First-principles data

r²SCAN+rVV10 shifted to the HSE06 gap predicts that CaFe2O4-type BaDy₂S₄ has a refractive index for 589 nm light polarised parallel to the a-axis of 2.43, an index of refraction for b-polarized light (589 nm) of 2.50 and a refractive index along the c axis at 589 nm of 2.48.
HSE06 predicts that Gd₂Mn₃Sb₄S₁₂ [P-1] has a theoretical band gap Eg of 1.7 eV.
r²SCAN predicts that YRhGa₃Ge [I4mm] has an average atomic basin volume of yttrium from Bader analysis of 15.7 Å3, an average atomic basin volume of rhodium from Bader analysis of 21.0 Å3, an average atomic basin volume of gallium from Bader analysis of 16.8 Å3 and an average atomic basin volume of germanium from Bader analysis of 23.0 Å3.
r²SCAN predicts that Mg₂Co₃Si [R-3m] has a plasma frequency of 3.07 eV, a root-mean-square Fermi velocity of 2.84 ×10⁵ m/s, a ρλ of 16.4 ×10⁻¹⁶ Ω m², a minimum plasma energy ħω_p of 3.06 eV, an ωp,max of 3.09 eV and a resistivity × MFP along the best axis of 16.1 ×10⁻¹⁶ Ω m².
r²SCAN gives CoNi₂InB [P4/mmm] a zz component of the Co electric-field-gradient tensor in its principal axis system of -3.54 ×10²¹ V/m², an EFG asymmetry parameter η at the Co site of 0.00, a size of the Co NMR quadrupolar coupling CQ of 36.0 MHz, a highest Co NQR frequency of 7.71 MHz, a zz component of the Ni electric-field-gradient tensor in its principal axis system of -1.20 ×10²¹ V/m² and an EFG asymmetry parameter η at the Ni site of 0.59.
r²SCAN gives BaCo₂Ge₂ [Fddd] a Ba 5d contribution to N(EF) in states per eV per Ba atom of 0.29, a Co 3d contribution to N(EF) in states per eV per Co atom of 0.66, a Ge 4s contribution to N(EF) in states per eV per Ge atom of 0.034 and a Ge 4p contribution to N(EF) in states per eV per Ge atom of 0.23.
r²SCAN+rVV10 gives Tl₃SeF [P2₁/m] a number of electrons in occupied 2p states per F atom of 5.6 and a band center ε_2p − E_VBM of occupied F states of -4.58 eV.
r²SCAN gives La2InGe [Amm2] a nearest-neighbour In–Ge distance of 2.80 Å and a nearest-neighbour La–Ge distance of 3.26 Å.
r²SCAN predicts that La₂Ga₄Al₃ [Cmce] has a nearest-neighbour Ga–Al distance of 2.58 Å and a nearest-neighbour La–Ga distance of 3.19 Å.
r²SCAN+U+rVV10 shifted to the HSE06 gap gives TlCuCoCl₆ [P1] a theoretical E_onset − Eg of 0.07 eV, an energy at which direct absorption first reaches 10 per micrometre of 1.48 eV, a direct-transition absorption coefficient α(589 nm) of 13 per μm and an ideal solar cell efficiency for a 0.5 μm thick absorber with direct absorption only of 31.5 %.
r²SCAN+rVV10 gives RbCrTe₂ [R3m] a density of states effective mass for electrons of 0.84 m0, a Nc at room temperature of 1.9e+19 per cm³, a splitting between the lowest CB and the next like-spin CB of 0.64 eV, an E_CBM(opposite spin) − E_CBM of 0.98 eV, a mh of 0.89 m0 and a m*_DOS,h of 1.8 m0.
r²SCAN predicts that Ca₄LaAg₅ [P4/mmm] has an average atomic basin volume of calcium from Bader analysis of 15.2 Å3, an average atomic basin volume of lanthanum from Bader analysis of 24.7 Å3 and an average atomic basin volume of silver from Bader analysis of 34.0 Å3.
r²SCAN gives La8RuRhIr2 [P2/m] a plasma frequency of 2.67 eV, a root-mean-square Fermi velocity of 3.49 ×10⁵ m/s, a ρλ of 25.3 ×10⁻¹⁶ Ω m², a minimum plasma energy ħω_p of 2.50 eV, an ωp,max of 2.81 eV and a resistivity × MFP along the best axis of 23.0 ×10⁻¹⁶ Ω m².
r²SCAN predicts that Zr₆MnTe₂ [P-62m] has a zz component of the Mn electric-field-gradient tensor in its principal axis system of 0.19 ×10²¹ V/m², an EFG asymmetry parameter η at the Mn site of 0.00, a size of the Mn NMR quadrupolar coupling CQ of 1.48 MHz, a highest Mn NQR frequency of 0.444 MHz, a zz component of the Te electric-field-gradient tensor in its principal axis system of -5.21 ×10²¹ V/m² and an EFG asymmetry parameter η at the Te site of 0.00.
HSE06 gives manganese(IV) chloride [P2/c] a theoretical band gap Eg of 1.6 eV.
r²SCAN predicts that Mg₂Cu₃In₃ [P6₃/mcm] has an absorptive part of the interband relative permittivity at 0.5 eV of 101, an absorptive part of the interband relative permittivity at 0.75 eV of 70, an absorptive part of the interband relative permittivity at 1 eV of 44, an absorptive part of the interband relative permittivity at 1.25 eV of 26, an absorptive part of the interband relative permittivity at 1.5 eV of 36 and an absorptive part of the interband relative permittivity at 2 eV of 27.
r²SCAN predicts that Y3Cu4Sn2Si2 [Immm] has a zz component of the Si electric-field-gradient tensor in its principal axis system of 1.80 ×10²¹ V/m² and an EFG asymmetry parameter η at the Si site of 0.11.
r²SCAN predicts that Cs₂Hg₂F₇ [P-1] has a magnitude of the Hg spin magnetic moment with spin-orbit coupling of 0.17 μB and a total spin magnetic moment with spin-orbit coupling of 0.97 μB per formula unit.
HSE06 predicts that YBiS3 [P21/m] has a theoretical band gap Eg of 2.2 eV.
r²SCAN predicts that V₂Ni₃Rh₄ [C2/m] has a shortest Ni–Ni distance of 2.53 Å, a nearest-neighbour Ni–Rh distance of 2.55 Å, a nearest-neighbour V–Ni distance of 2.55 Å and a nearest-neighbour V–Rh distance of 2.55 Å.
r²SCAN predicts that Ba₃PbZr₂O₉ [P-3m1] has a theoretical smallest valence-to-conduction band separation at the same k-point of 3.60 eV and a theoretical Eg^SOC of 3.37 eV.
r²SCAN predicts that ZrRhGe [P-62m] has a DOS(EF) of 0.16 per eV per atom.
r²SCAN predicts that BaSn₂BrF₅ [P4/nmm] has an average net Bader charge per Ba atom of 1.74 e, an average net Bader charge per Sn atom of 1.55 e, an average net Bader charge per Br atom of -0.72 e and an average net Bader charge per F atom of -0.82 e.
r²SCAN+rVV10 gives Sb₃SeBr₇ [P3m1] an average atomic basin volume of antimony from Bader analysis of 21.0 Å3, an average atomic basin volume of selenium from Bader analysis of 33.6 Å3 and an average atomic basin volume of bromine from Bader analysis of 36.7 Å3.
Experiment gives Rb2TeBr6 (Fm-3m) a bulk modulus of 15.25 GPa (powder, synchrotron X-ray diffraction to 6.8 GPa). r²SCAN+rVV10 predicts that tetragonal rubidium hexabromotellurate(IV) [I4/m] has a bulk modulus of 16 GPa.
r²SCAN gives HfNi₃Zn₉ [C2/m] a nearest-neighbour Ni–Zn distance of 2.42 Å and a nearest-neighbour Hf–Zn distance of 2.90 Å.
r²SCAN gives ZrPd₂Au₆ [C2/m] a σ_abs/V for a small spherical nanoparticle in water at λ = 400–700 nm of 13 μm²/μm³ and a σ_abs/V for a small spherical nanoparticle in water at λ = 700–1350 nm of 5.2 μm²/μm³.
r²SCAN predicts that SrLa2C [P-3m1] has a number of electrons in occupied 5d states per La atom of 2.1, a number of electrons in occupied 4f states per La atom of 0.1, a centre of gravity of the occupied La 4f states with respect to the Fermi energy of -1.60 eV, a number of electrons in occupied 2p states per C atom of 3.1 and a centre of gravity of the occupied C 2p states with respect to the Fermi energy of -1.83 eV.
HSE06 predicts that BaNd₂CoS₅ [I4/mcm] (remark: 4f levels left out) has a theoretical band gap Eg of 2.3 eV.
r²SCAN gives Ba2In2Al [C2/m] a L* value of 75, an a* of -2, a CIE 1976 b* coordinate of 0.00 and a chroma C* of 2.
r²SCAN predicts that WNi₂Rh [Pnma] has a zz component of the W electric-field-gradient tensor in its principal axis system of 8.86 ×10²¹ V/m², an EFG asymmetry parameter η at the W site of 0.08, a zz component of the Rh electric-field-gradient tensor in its principal axis system of -2.04 ×10²¹ V/m² and an EFG asymmetry parameter η at the Rh site of 0.60.
r²SCAN gives molybdenum iron boride [P4/mbm] a logarithmic volume derivative of the magnetic moment of 1.29 and a bulk modulus under hydrostatic loading of 286 GPa.